Calculated properties

Compound	Symmetry	Theory	Remark	Result	observed
holmium bismuth sulfide (HoBiS3)	Pnma	hybrid DFT (HSE06)	4f levels left out	theoretical minimum direct band gap 2.37 eV	-
tetragonal Sr2ZnMoO6	-	hybrid DFT (HSE06)	-	theoretical minimum direct band gap 3.79 eV; theoretical band gap with SOC 3.64 eV	band gap = 2.7 eV (powder, diffuse reflectance)
CaPo	Fm-3m	hybrid DFT (HSE06)	-	theoretical minimum direct band gap 2.41 eV; theoretical band gap with SOC 1.26 eV	-
strontium uranium oxide (Sr6UO8)	Fm-3m	hybrid DFT (HSE06)	-	theoretical minimum direct band gap 1.35 eV	-
γ-sodium molybdate	-	hybrid DFT (HSE06)	-	theoretical minimum direct band gap 5.86 eV; theoretical band gap with SOC 5.83 eV; volumetric mass density 3.18 g/cm3; E_compound − E_competing phases 19 meV atom⁻¹	Na2MoO4 (Fd-3m): optical gap = 4.57 eV (absorption edge from [F(R)hv]^2 plot, UV-Vis diffuse reflectance); Na2MoO4 (cubic, H1_1 type, Fd-3m): density = 3.6 g/cm³
NaSrAs	P-62m	hybrid DFT (HSE06)	-	theoretical minimum direct band gap 1.57 eV; theoretical band gap with SOC 1.52 eV	-
K2ZnGeO4	Pca21	hybrid DFT (HSE06)	-	theoretical minimum direct band gap 4.81 eV; theoretical band gap with SOC 4.78 eV; volumetric mass density 3.77 g/cm3; E_compound − E_competing phases -25 meV atom⁻¹	-
potassium copper niobium selenide (K2CuNbSe4)	Fddd	hybrid DFT (HSE06)	-	theoretical minimum direct band gap 2.68 eV; theoretical band gap with SOC 2.47 eV	-
Ag2CuPO4	P1	PBE0	-	theoretical minimum direct band gap 2.97 eV; volumetric mass density 5.81 g/cm3; E_compound − E_competing phases 88 meV atom⁻¹	-
ordered Ba0.5Sr0.5O	R-3m	r2SCANh	-	theoretical minimum direct band gap 3.80 eV; volumetric mass density 5.60 g/cm3; E_compound − E_competing phases 23 meV atom⁻¹	-
ordered Mg0.2Cd0.8O	I-4	hybrid DFT (HSE06)	-	theoretical minimum direct band gap 1.63 eV	-
Sb2TeS5	Pmmn	hybrid DFT (HSE06)	-	theoretical minimum direct band gap 0.89 eV	-